First-principles data

Formula & Symmetry & System & Method & Remark & Result & measured \\
\hline
AgZnVS2O2 & C2 & - & r2SCAN meta-GGA & - & relative permittivity ε_r (electronic contribution, averaged over directions) 5.486; long-wavelength index of refraction (isotropic average) 2.342 & - \\
IrNiCuAl & F-43m & - & PET-OMat-S (machine-learned potential) & - & polycrystalline shear modulus in the Voigt-Reuss-Hill approximation 59.15 GPa; Young's modulus (Voigt–Reuss–Hill average) 161.2 GPa; C11 222.8 GPa; C12 181.5 GPa; C44 115.6 GPa; Poisson's ratio (Hill) 0.362 & - \\
GeSi5 & Imm2 & -0.75% uniaxial strain along [010] & r2SCAN meta-GGA & - & longest Ge–X distance (X = first-shell neighbor) 2.396 angstrom; mean strain normal to the load axis 0.145 % & - \\
Nb4Se3S5 & Cm & - & rVV10 & without LO-TO splitting & highest Γ-point phonon frequency 355 cm^-1 & - \\
Ti6In2N & P-3m1 & - & GGA-PBEsol & - & calculated E_gap 0.0 eV & - \\
V4AlMo3 & Fmmm & - & GGA-PBEsol & without LO-TO splitting & highest Γ-point phonon frequency 408 cm^-1 & - \\
Ba2IrH5 & I4mm & - & r2SCAN meta-GGA & - & ΔE_f -0.7 eV/atom & - \\
ScSnTe & P4/nmm & +1% biaxial strain in the (001) plane & TM & - & average volume per atom 25 Å3/atom & - \\
Al2ScPd3 & P4/mmm & - & r2SCAN meta-GGA & - & ΔE_f -0.9 eV/atom & - \\
iron monoboride & Cmcm & - & HSE06 hybrid DFT & doubtful; without LO-TO splitting & highest Γ-point phonon frequency 832 cm^-1 & - \\
BaZn2GaSn & I4mm & - & SevenNet-0 (machine-learned potential) & doubtful: it relaxed to a cell whose proportions differ from the given one's by over 8% & polycrystalline shear modulus in the Voigt-Reuss-Hill approximation 8.95 GPa; Young's modulus (Voigt–Reuss–Hill average) 24.84 GPa; C11 49.81 GPa; C12 25.81 GPa; C13 32.83 GPa; C33 54.26 GPa & - \\
MgYZr2C & P4/mmm & - & GGA-PBEsol & without LO-TO splitting & highest Γ-point phonon frequency 516 cm^-1 & - \\
CdHg2ZnS4 & Amm2 & - & GGA-PBEsol & - & Debye temperature from elastic constants 206.0 K & - \\
BaSrAuBi & F-43m & - & WC & - & harmonic mean of the directional hole effective masses 0.263 m0 & - \\
Ca4Zn2SbAsBi2 & Cm & - & r2SCAN+D3(BJ)-ATM & - & average volume per atom 27 Å3/atom & - \\
spinel CdIn2O4 & Fd-3m & -1% uniaxial strain along [001] & PET-OMat-S (machine-learned potential) & - & average volume per atom 14 Å3/atom & unstrained CdIn2O4 (Fd-3m): volume = 13.75 Å³/atom (diffraction) \\
MgCd2Sn & P4/mmm & - & r2SCAN meta-GGA & - & crystallographic density D_x 6.756 g/cm³; mean nearest-neighbor separation 3.123 angstrom; a-axis length 4.417 angstrom; unit cell dimension c 4.634 angstrom; avg. NN distance at the Cd site (12 neighbors) 3.175 angstrom & - \\
TaCo3S4 & P-43m & - & BEEF-vdW & not the ground state & N(E) within ~0.2 eV of E_F 0.634 states/eV per atom; spin polarization near E_F -99.33 %; maximum site-projected spin moment 1.856 μ_B & - \\
TaMnIrAl & F-43m & +0.75% uniaxial strain along [111] & r2SCAN meta-GGA & - & lowest optical phonon frequency at Γ (imaginary shown as negative) 170.7 cm^-1 & - \\
Zr2TiPtSi4 & Pm & - & GGA-PBEsol & - & bulk elastic modulus 153 GPa & - \\
Sr2MnHgO2Se2 & Cm & - & HSEsol & - & average volume per atom 22 Å3/atom & - \\
Pt2IBr3 & P1 & -3% biaxial strain parallel to (001), zero out-of-plane strain & r2SCAN meta-GGA & - & calculated minimum direct band gap 1.562 eV & - \\
PdMgF6 & R-3 & - & GGA-PBEsol & - & lowest optical phonon frequency at Γ (imaginary shown as negative) 131.6 cm^-1; average κ_L at 300 K 8.706 W/m-K; 300 K lattice thermal conductivity (LTC) transverse to the c axis 7.588 W/m-K; κ_ph ∥ c at 300 K 10.94 W/m-K; κ_l,avg (300 K, no isotope scattering) 8.764 W/m-K & - \\
ZrSn3S5Se3 & R3m & - & PBEsol+SOC & doubtful: it includes the strain energy of another functional's geometry & ΔE_f -0.6 eV/atom & - \\